Within rVV10, Al2Te2ClBr [Cm] (remark: without LO-TO splitting) is found to have a highest-frequency Γ mode without LO–TO splitting of 490 cm⁻¹.
Within rVV10, Pb2H6Zn [P21/c] (remark: without LO-TO splitting) is found to have a highest-frequency Γ mode without LO–TO splitting of 1705 cm⁻¹.
Within rVV10, CO2 [P42/mnm] (at 2 GPa) (remark: without LO-TO splitting) is found to have a highest-frequency Γ mode without LO–TO splitting of 2279 cm⁻¹. When CO2 (alpha-CO2 (cubic), Pa-3) is measured, the highest zone-centre phonon is 2344 cm⁻¹ (film, 65 K, infrared transmission spectroscopy).
Within PET-OMAD-S (machine-learned potential), BaRh3Ge2 [P6/mmm] (remark: without LO-TO splitting) is found to have a highest-frequency Γ mode without LO–TO splitting of 249 cm⁻¹.